formula; symmetry; measured; theory; average volume per atom [A^3/atom]
NdPt2O4; P4_2/mmc; -; r2SCAN+rVV10; 13.7
ZrFe2Si2; I4/mmm; -; DFT (r2SCAN); 14.3
Na2AgSn; F-43m; -; DFT (r2SCAN); 22.2
Ni3In2Pb; P6/mmm; -; r2SCAN+rVV10; 17.2
Cs2NbSCl5; I4mm; -; r2SCAN+rVV10; 29.7
Ni3Pd3Ge2As; P-62m; -; DFT (LDA); 12.8
trilithium niobate; P-1; Li3NbO4 (C2/m): volume = 9.39 Å³/atom (20 K, diffraction); r2SCAN+rVV10; 10.6
KPbF3; R3c; -; DFT (r2SCAN); 19.2